Calculated properties

- pyrite-type palladium disulfide (space group Pa-3, No. 205): DFT-PBE formation energy per atom -0.20 eV atom⁻¹; vs lab value: PdS2 (Pbca): formation enthalpy -78 kJ/mol (give or take 0.044, at 298 K)
- Zr2CN (space group R-3m): PET-OMat-S (machine-learned potential) formation energy per atom -1.42 eV atom⁻¹
- Li2TaNbO6 (space group R-3): DFT-PBE formation energy per atom -2.62 eV atom⁻¹
- HfZrS4 (space group P2/m): DFT (LDA) (remark: doubtful: it includes the strain energy of another functional's geometry) formation energy per atom -1.69 eV atom⁻¹